Crystal, Space group, System, Functional, Static ε_r, experimental value
Li2SrSnS4, I-42m, +2.4% uniaxial strain along [100], PBEsol, 11, -
MgZnO2, R-3m, +4.5% uniaxial strain along [0001], PBE, 22, -
ScInN2, R-3m, -, LDA, 41, -
cubic gallium nitride, -, -, PBEsol, 11, static permittivity = 9.3 (zincblende)
2H-zinc sulfide, -, +2% biaxial strain parallel to (0001), PBE, 10, "unstrained ZnS (F-43m): static permittivity = 8.9 (300 K, oscillator fit to infrared reflectivity)"
SnC7, P-43m, lattice fixed to that of GeC7, PBE, 9, -